We ran r2SCAN+U+rVV10 on FeZrF7 (Cmc21) and found that its volume is 12.6 A^3/atom.
When ReMnB4 (P-6m2) is calculated with DFT (r2SCAN), the volume is 8.5 A^3/atom.
We ran r2SCAN+rVV10 on BiAl2Se5 (P-1) and found that its volume is 28.5 A^3/atom.
We ran DFT (r2SCAN) on Cu3Nb2O6 (P6/mmm) (without spin polarization) and found that its volume is 14.7 A^3/atom.
When RbSmGaH7 (P21) is calculated with DFT (r2SCAN), the volume is 15.0 A^3/atom.
When LiMnF4 (P21/c) is calculated with r2SCAN+U, the volume is 10.9 A^3/atom.
When B6Sb (P-3m1) is calculated with r2SCAN+rVV10, the volume is 11.1 A^3/atom.
We ran r2SCAN+rVV10 on vanadia (P4/nmm) and found that its volume is 12.5 A^3/atom. When V2O5 (Pmmn) is measured, the volume is 12.91 Å³/atom (diffraction).
When PtGe3 (C2/m) is calculated with DFT (r2SCAN), the volume is 19.5 A^3/atom.
We ran r2SCAN+rVV10 on CuAl2SiTe6 (P21) and found that its volume is 31.7 A^3/atom.
When Au4Si (I-42m) (without spin polarization) is calculated with DFT (r2SCAN), the volume is 18.0 A^3/atom.
When Fe3Ni8 (C2/m) is calculated with DFT (r2SCAN), the volume is 10.9 A^3/atom.